{"compound": "HfO2: polar orthorhombic HfO2 with 1 Al added, and 1 Hf and 2 O removed, in charge state +1, structure c3fa22", "method": "Our DFT code (PBEsol)", "energy relative to the initial configuration [eV]": -0.15}
{"compound": "TlBiF8", "space_group": "Cmmm", "method": "optB86b-vdW", "average volume per atom [Å^3/atom]": 15.5}
{"compound": "CsF₁₁Pb₅", "space_group": "Cm", "method": "r²SCAN", "average volume per atom [Å^3/atom]": 19.4}
{"compound": "PPd₅Sb", "space_group": "P4/mmm", "method": "r²SCAN", "ρ_calc [g/cm^3]": 10.29, "energy above the convex hull of competing phases [meV/atom]": 8, "cohesive energy [eV per atom]": 4.25, "density of states at the Fermi energy [per eV per atom]": 0.60}
{"compound": "Al₃CuP₂Se₂", "space_group": "P4̄m2", "method": "r2SCAN+rVV10", "net spin moment [μ_B/atom]": 0.00}
{"compound": "S₂ScTl(112̄0) surface", "space_group": "P3m1", "method": "r2SCAN+rVV10", "remark": "perhaps lowered by a distortion", "surface energy [J m-2]": 0.61}
{"compound": "AgBaP", "space_group": "P4/nmm", "method": "HSE06", "calculated direct gap E_g^dir [eV]": 0.14}
{"compound": "BaIrTh", "space_group": "Cmcm", "method": "r2SCAN+rVV10", "net spin moment [μ_B/atom]": 0.00}
{"compound": "Se₇Sn₄Sr₃", "space_group": "P1", "method": "r2SCAN+rVV10", "average volume per atom [Å^3/atom]": 29.0}
{"compound": "ordered Mg₀.₂₅Zn₀.₇₅Te", "space_group": "Pnma", "method": "r2SCAN+rVV10", "calculated band gap [eV]": 1.98, "expt.": "Mg0.25Zn0.75Te (alloy, F-43m): band gap = 2.4 eV (UV-vis-NIR transmittance)"}
{"compound": "N₂OZr₂", "space_group": "Iba2", "method": "r²SCAN", "E_f [eV per atom]": -2.40}
{"compound": "AlLaNi(001) surface", "space_group": "C2/m", "method": "RPBE", "remark": "on (001), nearest to Al", "DFT-RPBE N₂ dissociation barrier relative to the adsorbed molecule [eV]": 0.06, "E_ads(dissociated N₂, adjacent fragments, RPBE) [eV]": -2.39}
{"compound": "Cl₈IrPt(111) surface", "space_group": "C222", "method": "r2SCAN+rVV10", "remark": "may be polar", "surface energy [J m-2]": 0.31}
{"compound": "LiPaN2", "space_group": "Fm-3m", "method": "r2SCAN+rVV10", "ρ_calc [g/cm^3]": 10.35, "energy above the convex hull of competing phases [meV/atom]": 227, "cohesive energy [eV per atom]": 5.92}
{"compound": "WS₂–MoS₂ alloy (20% MoS₂) doped with Nb to 10^20.6 cm⁻³ and grown at 700 °C at anion share 1", "method": "Our DFT code (r2SCAN)", "remark": "an upper limit", "log10 of the compensating charge density in cm⁻³": 12}
{"compound": "3R-TaS2", "space_group": "R3m", "method": "rev-vdW-DF2", "E_f [eV per atom]": -1.13, "expt.": "TaS2 (P63/mmc): formation enthalpy = -354 kJ/mol (powder, Kubaschewski's thermochemical tables)"}
{"compound": "BiCl₂O₂Y", "space_group": "P4mm", "method": "r²SCAN", "average volume per atom [Å^3/atom]": 17.8}
{"compound": "Si: the Si(001) surface with 2 P and 4 H added, structure 15ad6c", "method": "r²SCAN", "energy relative to the initial configuration [eV]": -4.46}
{"compound": "ε-NiIn", "space_group": "P6/mmm", "system": "(0001) surface", "method": "RPBE", "hydrogen adsorption energy calculated with the RPBE functional [eV]": -0.69, "DFT-RPBE CO adsorption energy [eV]": -1.60, "difference in adsorption energy (H minus CO) calculated with the RPBE functional [eV]": 0.91}
{"compound": "F|Si3|CH3 at −2.2% strain with 16.5×10¹² holes per cm²", "method": "Quantum ESPRESSO (PBE, charged gate)", "Stark-effect gap shift ΔE_g [meV]": 18}
{"compound": "NiPdO4", "space_group": "P2/m", "method": "HSE06", "calculated band gap [eV]": 2.31}
{"compound": "half-Heusler AlLiSi(111) surface", "method": "r2SCAN+rVV10", "remark": "may be polar", "surface energy [J m-2]": 1.14}
{"compound": "As₂BaO₁₁Ta₂", "space_group": "R3̄m", "method": "r²SCAN", "clamped-ion permittivity ε_∞ computed with the r2SCAN functional": 3.60}
{"compound": "rock-salt europium monoxide", "method": "r²SCAN", "largest atomic magnetic moment [Bohr magnetons]": 6.65, "magnetization [T]": 2.53, "magnitude of the spin polarization at the Fermi level [%]": 84, "energy by which FM order is favored over the best competing order [meV per magnetic atom]": 22, "expt.": "ordered moment = 6.9 μB (rock salt, for Eu), saturation magnetisation = 2.4 T (extrapolated to 0 K)"}
{"compound": "Er₂MgNi₂(110) surface", "space_group": "P4/mbm", "method": "RPBE", "DFT-RPBE N₂ dissociation barrier starting from the gas-phase molecule [eV]": 0.20, "DFT-RPBE N₂ dissociation barrier relative to the adsorbed molecule [eV]": 0.54, "non-dissociative N₂ adsorption energy with the RPBE functional [eV]": -0.59, "E_ads(dissociated N₂, adjacent fragments, RPBE) [eV]": -1.56}
{"compound": "Ag3NbS4", "space_group": "P-43m", "method": "r²SCAN", "calculated band gap [eV]": 1.87}
{"compound": "BaIr₇Th", "space_group": "R3̄m", "method": "GGA-PBE", "ρ_calc [g/cm^3]": 16.78, "energy above the convex hull of competing phases [meV/atom]": 18, "cohesive energy [eV per atom]": 6.91, "density of states at the Fermi energy [per eV per atom]": 0.89}
{"compound": "Li4B3N3Te2", "space_group": "P321", "method": "HSE06+D3", "net spin moment [μ_B/atom]": 0.00}
{"compound": "GaPt₂", "space_group": "Fm3̄m", "method": "GGA-PBE", "net spin moment [μ_B/atom]": 0.00}
{"compound": "GeSTl", "space_group": "P3̄m1", "method": "HSE06", "calculated direct gap E_g^dir [eV]": 0.66}
{"compound": "CeN₂Th(101̄7) surface", "space_group": "R3̄m", "method": "GGA-PBE", "surface energy [J m-2]": 1.28}
{"compound": "AlNYZr₂", "space_group": "Cmcm", "method": "r²SCAN", "ρ_calc [g/cm^3]": 5.52, "energy above the convex hull of competing phases [meV/atom]": 101, "cohesive energy [eV per atom]": 5.76, "density of states at the Fermi energy [per eV per atom]": 0.69}